Computed values

formula  symmetry  case  method  average volume per atom [Å3/atom]  experiment
Ir7MgO48Sr24  No. 2  -  DFT (r2SCAN)  14  -
SmBiOS2  P4/nmm  -  r2SCAN+rVV10  22  -
Ge2Pt  No. 58  -  r2SCAN+rVV10  17  volume 17.39 Å³/atom (diffraction)
Zn6Ti36BN24  Cm  no spin  DFT (r2SCAN)  11  -